TM predicts that Ti2IrSi2 (space group Immm) has an energy of formation of -0.91 eV per atom.
OFR2 gives LaAu$_2$ZnAl$_2$ (space group P-3m1) an energy of formation of -0.59 eV per atom.
optB86b-vdW gives Ti$_2$InO (space group P6$_3$/mmc) an energy of formation of -1.44 eV per atom.
r2SCAN predicts that HfZrGe$_2$O$_8$ (space group I-4m2) (under biaxial strain of +1.6% in the (100) plane) has a lowest optical phonon at the zone centre (negative if imaginary) of 130.2 cm⁻¹, a mean lattice thermal conductivity at 300 K of 8.871 W/(m K), a lattice thermal conductivity across the c axis at 300 K of 8.618 W/(m K), a lattice thermal conductivity along the c axis at 300 K of 9.377 W/(m K) and a mean lattice thermal conductivity at 300 K with a single isotope of each element of 8.940 W/(m K).
r2SCAN+SOC gives PtGaGe (space group F-43m) (remark: doubtful) a density of states within about 0.4 eV of the Fermi level of 0.343 states/eV per atom.
SevenNet-0 (machine-learned potential) predicts that SrAgP (space group P-6m2) (remark: without LO-TO splitting) has a top optical phonon of 210 cm⁻¹.
r2SCAN gives Ga$_4$AlN$_5$ (space group I-4m2) a density of 5.584 g/cm³, a mean distance to the nearest neighbour of 1.931 Å, a lattice constant a of 3.164 Å, a lattice constant c of 22.33 Å and a mean distance from the Ga site to its 4 nearest neighbours of 1.946 Å.
r2SCAN predicts that BaZnCdO$_3$ (space group Imm2) has a highest zone-centre vibration of the computed cell of 550.7 cm⁻¹ and an energy of mixing from BaZn2O3 and BaCd2O3 in the Immm structure of 24.89 meV/atom.
r2SCAN predicts that Ba$_2$Y$_2$Ag$_2$SeS$_5$ (space group Cm) has a volume of 25.3 Å³ per atom.
HSE06+D3(BJ) gives WMoS$_3$Se (space group P3m1) (uniaxial strain ε = +3.6% along [0001]) a calculated band gap of 1.25 eV.
r2SCAN+rVV10 gives TiFeCo3Au (space group R3m) (remark: doubtful) a volume of 12.7 Å³ per atom.
PBEsol gives HgWO4 (space group I41/a) a lowest optical phonon at the zone centre (negative if imaginary) of 63.45 cm⁻¹, a mean electronic relative permittivity of 5.701 and a long-wavelength refractive index (mean over directions) of 2.388.
r2SCAN predicts that Be$_2$Sn$_2$P$_3$As (space group C2) (under biaxial strain of -1.2% in the (001) plane) (remark: doubtful) has a mean electronic relative permittivity of 10.21 and a long-wavelength refractive index (mean over directions) of 3.195.
PBEsol predicts that Ca$_6$CuAu$_2$Bi$_3$ (space group Immm) has a volume of 26.0 Å³ per atom.
PBEsol predicts that strontium monoxide (space group P6$_3$/mmc) has a bulk modulus of 90 GPa. In the lab, SrO (Fm-3m) shows a bulk modulus of 88 GPa (ultrasonic pulse-echo).
PET-MAD-S 1.6 (machine-learned potential) predicts that Cs$_2$Li$_2$HfSe$_4$ (space group C222) has an energy of formation of -1.54 eV per atom.